{"compound": "monoclinic V2Al2O7", "space_group": "C2/c", "method": "r2SCAN+U", "B/G": 2.43, "longitudinal elastic wave velocity (v_l) [km/s]": 7.73, "shear-wave speed c_s [km/s]": 3.98, "average sound speed v_avg [km/s]": 4.46, "T_D [K]": 590, "κ_min [W/mK]": 1.7}
{"compound": "orthorhombic IrSr2C", "space_group": "Immm", "method": "r2SCAN+rVV10", "ρλ product along the least favorable axis [×10⁻¹⁶ Ω m²]": 66.6}
{"compound": "hexagonal BiPdBa", "space_group": "P-6m2", "method": "r2SCAN+rVV10", "ρλ product along the least favorable axis [×10⁻¹⁶ Ω m²]": 42.1}
{"compound": "rhombohedral SrBaCl4", "space_group": "R-3m", "method": "r2SCAN+rVV10", "distance to the convex hull [meV/atom]": 22, "cohesive energy [eV/atom]": 4.53, "volumetric mass density [g cm⁻³]": 3.37}
{"compound": "orthorhombic Ra3Na4Sb4", "space_group": "Immm", "method": "r2SCAN+rVV10", "Sb–Sb nearest-neighbor distance [Å]": 2.88, "shortest Na–Sb bond length [Å]": 3.16, "shortest Ra–Sb bond length [Å]": 3.67, "shortest Na–Ra bond length [Å]": 3.70}
{"compound": "ScNiP2", "space_group": "P4/nmm", "method": "r²SCAN", "scandium 3d occupation number per atom": 2.0, "centroid of the occupied Sc 3d PDOS (E_F = 0) [eV]": -2.82, "nickel 3d occupation number per atom": 8.9, "centroid of the occupied Ni 3d PDOS (E_F = 0) [eV]": -2.62, "phosphorus 3p occupation number per atom": 3.7, "centroid of the occupied P 3p PDOS (E_F = 0) [eV]": -4.29}
{"compound": "triclinic Na2MnU2(C2O4)6·4H2O", "space_group": "P-1", "method": "r2SCAN+U", "elastic tensor component C45 [GPa]": -3.2, "elastic tensor component C46 [GPa]": -1.7, "elastic tensor component C56 [GPa]": -1.0}
{"compound": "monoclinic GaAg2La2", "space_group": "C2/m", "method": "r²SCAN", "lanthanum 5d occupation number per atom": 2.2, "centroid of the occupied La 5d PDOS (E_F = 0) [eV]": -1.72, "lanthanum 4f occupation number per atom": 0.1, "centroid of the occupied La 4f PDOS (E_F = 0) [eV]": -1.39, "silver 4d occupation number per atom": 9.7, "centroid of the occupied Ag 4d PDOS (E_F = 0) [eV]": -5.13}
{"compound": "cubic Ta4C3N", "space_group": "Pm-3m", "method": "r²SCAN", "K_0 [GPa]": 344}
{"compound": "rhombohedral PtY8Sb3Te4", "space_group": "R-3m", "method": "r2SCAN+rVV10", "remark": "metallic, and in good metals electrons carry most of the heat", "B/G": 1.69, "longitudinal elastic wave velocity (v_l) [km/s]": 4.21, "shear-wave speed c_s [km/s]": 2.42, "average sound speed v_avg [km/s]": 2.68, "T_D [K]": 260, "κ_min [W/mK]": 0.53}
{"compound": "tetragonal Zn7AgY2", "space_group": "P-4m2", "method": "r²SCAN", "remark": "metallic, and in good metals electrons carry most of the heat", "B/G": 3.07, "longitudinal elastic wave velocity (v_l) [km/s]": 4.24, "shear-wave speed c_s [km/s]": 2.02, "average sound speed v_avg [km/s]": 2.27, "T_D [K]": 258, "κ_min [W/mK]": 0.67}
{"compound": "Y3NiCu3", "space_group": "C2/m", "method": "r²SCAN", "ρλ product along the least favorable axis [×10⁻¹⁶ Ω m²]": 27.9}
{"compound": "rhombohedral Mg2GeBi", "space_group": "R3m", "method": "r2SCAN+rVV10", "formation energy per atom [eV/atom]": -0.17}
{"compound": "rhombohedral PaBi3Tl3Se8", "space_group": "R-3m", "method": "r2SCAN+rVV10", "shortest Pa–Se bond length [Å]": 2.88, "shortest Bi–Se bond length [Å]": 2.94, "shortest Tl–Se bond length [Å]": 3.24}
{"compound": "Cr4ZnGeC2", "space_group": "P-6m2", "method": "r²SCAN", "ratio of absorption cross-section to particle volume for a small sphere suspended in water at wavelengths of 400 to 700 nm [μm²/μm³]": 15, "ratio of absorption cross-section to particle volume for a small sphere suspended in water at wavelengths of 700 to 1350 nm [μm²/μm³]": 4.1}
{"compound": "ilmenite sodium niobate", "experiment": "NaNbO3 (Pbcm): smallest direct gap = 4.45 eV (295 K, spectroscopic ellipsometry); NaNbO3 (perovskite, Pbcm): band gap = 3.3 eV", "method": "HSE06", "computed minimum direct energy gap [eV]": 5.66, "computed band-gap energy (incl. SOC) [eV]": 5.66}